Compound, Symmetry, System, Functional, Remark, Result, measured
Ti2W2Co5Ni, #123, -, PBEsol, -, density of states within about 0.2 eV of the Fermi level 1.044 states/eV per atom; spin polarisation near the Fermi level 3.65 %; largest spin moment on one atom 1.326 μB, -
ZnCu2O3, -, 2D form, LDA, -, density of states within about 0.2 eV of the Fermi level 0.354 states/eV per atom, -
ordered Si0.5Ge0.25Sn0.25, #156, -, LDA, -, density of states within about 0.2 eV of the Fermi level 0.121 states/eV per atom, -
PdAu, #166, -, PBEsol, -, density of states within about 0.2 eV of the Fermi level 0.653 states/eV per atom; mean Fermi velocity 5.141 10⁵ m/s, -
TiMoSe4, #187, -, GFN1-xTB (tight binding), doubtful: it relaxed to a cell whose proportions differ from the given one's by over 8%, density of states within about 0.2 eV of the Fermi level 0.321 states/eV per atom, -
La2HgGeO6, P4/mmm, -, LDA, -, density of states within about 0.2 eV of the Fermi level 0.293 states/eV per atom, -
Pd3Au3Ge2, #166, 4 GPa, LDA, -, density of states within about 0.2 eV of the Fermi level 0.398 states/eV per atom, -
Rh2Co4Ni, Imm2, "-2.4% biaxial strain in the (100) plane, other dimensions held", PBE, -, "density of states within about 0.2 eV of the Fermi level 1.292 states/eV per atom; spin polarisation near the Fermi level -30.77 %; largest spin moment on one atom 1.761 μB; energy relative to the unstrained cell 23.06 meV/atom; mean in-plane stress, positive in tension -13.74 GPa", -
CSi3, #160, "biaxial ε∥ = +2.4%, (0001) plane", PBEsol, -, "density of states within about 0.2 eV of the Fermi level 0.196 states/eV per atom; mean Fermi velocity 6.700 10⁵ m/s; mean in-plane stress, positive in tension 1.980 GPa", -
Sr2ZrRuO6, P4/mmm, at 2 GPa, SCAN, -, density of states within about 0.2 eV of the Fermi level 0.478 states/eV per atom; largest spin moment on one atom 0.000 μB, -
CrV3O6, R3, -, PBE, -, density of states within about 0.2 eV of the Fermi level 1.036 states/eV per atom; spin polarisation near the Fermi level 6.23 %; largest spin moment on one atom 2.366 μB, -
L10 FePd, -, 7.5 GPa, PBEsol, -, density of states within about 0.2 eV of the Fermi level 0.589 states/eV per atom; mean Fermi velocity 4.839 10⁵ m/s; spin polarisation near the Fermi level -56.49 %; largest spin moment on one atom 2.822 μB, "FePd (P4/mmm) at ambient pressure: ordered moment 3.01 μB (for Fe, extrapolated from room temperature to 0 K, by neutron diffraction)"
Mn3AlC, #221, -, WC, -, density of states within about 0.2 eV of the Fermi level 1.061 states/eV per atom; spin polarisation near the Fermi level -46.56 %; largest spin moment on one atom 1.985 μB, "ordered moment 1.25 μB (perovskite type, for Mn)"
MnAuNiIn, #216, -, revTPSS, -, density of states within about 0.2 eV of the Fermi level 0.527 states/eV per atom; mean Fermi velocity 6.247 10⁵ m/s; spin polarisation near the Fermi level -26.79 %; largest spin moment on one atom 3.754 μB, -
Hf2ZrTaSe8, -, "2D form, -1% in-plane uniaxial strain perpendicular to the shortest lattice vector", PBEsol, -, "density of states within about 0.2 eV of the Fermi level 0.310 states/eV per atom; energy relative to the unstrained cell 0.842 meV/atom; uniaxial stress, positive in tension -0.710 N/m", -
CdSiSe2, P-6m2, -, LDA, -, density of states within about 0.2 eV of the Fermi level 0.254 states/eV per atom, -
NbAs, #187, -, WC, -, density of states within about 0.2 eV of the Fermi level 0.205 states/eV per atom; mean Fermi velocity 3.298 10⁵ m/s, -
MoSnSSe3, -, sheet, PBE, -, density of states within about 0.2 eV of the Fermi level 0.402 states/eV per atom, -
PtGe2Te3, #71, -, vdW-DF-cx, -, density of states within about 0.2 eV of the Fermi level 0.401 states/eV per atom, -
CdAl5, #10, -, LDA (VWN), "doubtful: the k-mesh, or the interpolation on it, may be too coarse", density of states within about 0.2 eV of the Fermi level 0.395 states/eV per atom, -
PtIr2Al6, #47, "biaxial ε∥ = +1%, (001) plane", PW91, -, density of states within about 0.2 eV of the Fermi level 0.407 states/eV per atom, -
HfZr2Nb2N5, I4mm, -, PBEsol, -, density of states within about 0.2 eV of the Fermi level 0.343 states/eV per atom, -
FeCo3PtNi3, #115, -, WC, -, density of states within about 0.2 eV of the Fermi level 1.125 states/eV per atom; spin polarisation near the Fermi level -58.06 %; largest spin moment on one atom 2.664 μB, -
MgSnSe2, #123, -, LDA, -, density of states within about 0.2 eV of the Fermi level 0.088 states/eV per atom, -